First-principles data

Q: What does OFR2 give for zirconium dodecaboride (ZrB12) [Fm-3m] (biaxial ε_∥ = +2.4%, (111) plane)?
A: The V/N is 8.2 Å3/atom.
Experiment gives unstrained ZrB12 (Fm-3m) a volume of 7.81 Å³/atom (140 K, diffraction).

Task: estimate the PBEsol+SOC result for UAgGa [P63/mmc].
Answer: calculated VBM–CBM gap 0.00 eV

Q: What does mTASK give for ordered Sn0.25Ge0.25Si0.5O2 [Pm] (in the TiGeSi2O8 lattice)?
A: The effective mass of electrons is 0.44 m0.

Task: estimate the r²SCAN result for NaSr2Fe2N3 [C2/c] (-3% uniaxial strain along [100]).
Answer: V/N 16.2 Å3/atom

Q: What does SevenNet-0 (machine-learned potential) give for Hf7Mo [P4/mmm] (remark: without LO-TO splitting)?
A: The highest-frequency Γ mode without LO–TO splitting is 144 1/cm.

Q: What does r²SCAN give for silver tetrathiophosphate (Ag3PS4) [Pmn21] (under uniaxial strain of -1.2% in the [010] direction)?
A: The cell parameter a is 7.645 angstrom, the unit-cell edge length b is 6.852 angstrom, the c-axis lattice parameter is 6.531 angstrom, the crystallographic density D_x is 4.687 g/cm³, the mean NN distance is 2.229 angstrom and the shortest S nearest-neighbour distance is 2.041 angstrom.
In experiments on Ag3PS4 (Pmn21), a = 7.647, b = 6.858, c = 6.506 Å (diffraction, on the paper's own axes).

Q: What does r²SCAN give for ZrTa3Pt2Ge4 [P1] (P1 chemical order, 44% hetero-pairs)?
A: The enthalpy of formation is -0.45 eV/atom.

Q: What does AM05 give for Au2CuBi [P4/mmm]?
A: The calculated VBM–CBM gap is 0.00 eV.

Task: estimate the HSE06+D3 result for thiourea (CH4N2S) [Pnma] (at 8 GPa).
Answer: V/N 8.0 Å3/atom
Experiment gives CH4N2S (Pnma) at ambient pressure a volume of 11.27 Å³/atom (diffraction).

Task: estimate the PET-OMat-S (machine-learned potential) result for LaYCo2CSi2 [Cm].
Answer: enthalpy of formation -0.65 eV/atom

Q: What does r²SCAN give for ordered CdS0.4Se0.2Te0.4 [Cm]?
A: The V/N is 29.7 Å3/atom.

Q: What does rev-vdW-DF2 give for magnesium metagermanate (MgGeO3) [P21/m]?
A: The enthalpy of formation is -2.29 eV/atom.
In experiments on MgGeO3 (phase not stated), the formation enthalpy is -1208.3 kJ/mol (298 K).

Q: What does GGA-PBEsol give for Cr6FeCoB4 [Amm2] (biaxial ε_∥ = -0.8%, (001) plane)?
A: The DOS within ~0.4 eV of E_F is 0.750 states/eV per atom, the strain energy is 2.359 meV/atom and the mean biaxial stress (tension positive) is -5.215 GPa.

Q: What does optB88-vdW give for Cu4Fe3Ni [P-4m2]?
A: The DOS within ~0.2 eV of E_F is 0.685 states/eV per atom, the degree of spin polarisation around E_F is -44.11 % and the largest local magnetic moment (spin contribution) is 2.562 μB.

Q: What does GGA-PBEsol give for Cd2ZnS2Se [P3m1] (1.5 GPa)?
A: The reciprocal of the direction-averaged inverse hole effective mass is 0.259 m0.

Q: What does rev-vdW-DF2 give for H4SnNCl3 [R3]?
A: The C33 is 15.25 GPa, the C44 is 9.85 GPa, the Hill-averaged Poisson ratio is 0.353, the polycrystalline longitudinal elastic wave velocity v_l is 3.083 km/s, the polycrystalline shear wave velocity is 1.468 km/s and the Θ_D (elastic) is 184.7 K.